Simulation summary

When Li3Al2GaS6 (Cm) is calculated with DFT-PBEsol, the volume is 17.4 Å³ per atom.
We ran DFT-r2SCAN on the Mg-In compound MgIn2 (#8) and found that its volume is 24.3 Å³ per atom.
Measurements on LaF3 (P63/mmc) find a volume of 13.70 Å³/atom (diffraction). When the lanthanum fluoride LaF3 (#194) is calculated with PET-MAD-S 1.6 (machine-learned potential), the volume is 13.8 Å³ per atom.
When the Cu-In-Sn compound CuIn2Sn2 (#15) is calculated with PET-OMAD-S (machine-learned potential), the volume is 22.9 Å³ per atom.
We ran DFT-r2SCAN on the Au-Sn-Bi compound Au2SnBi2 (#11) and found that its volume is 27.0 Å³ per atom.
We ran r²SCAN+D3(BJ)-ATM on RhAsS (#198) and found that its volume is 16.2 Å³ per atom.
In experiments on KP (P212121), the volume is 27.59 Å³/atom (diffraction). When the potassium phosphide KP (#19) is calculated with DFT-r2SCAN, the volume is 27.9 Å³ per atom.
We ran MACE-MPA-0 (machine-learned potential) on the Mg-Y-Ir-Pt compound Mg3Y3IrPt2 (#189) and found that its volume is 21.3 Å³ per atom.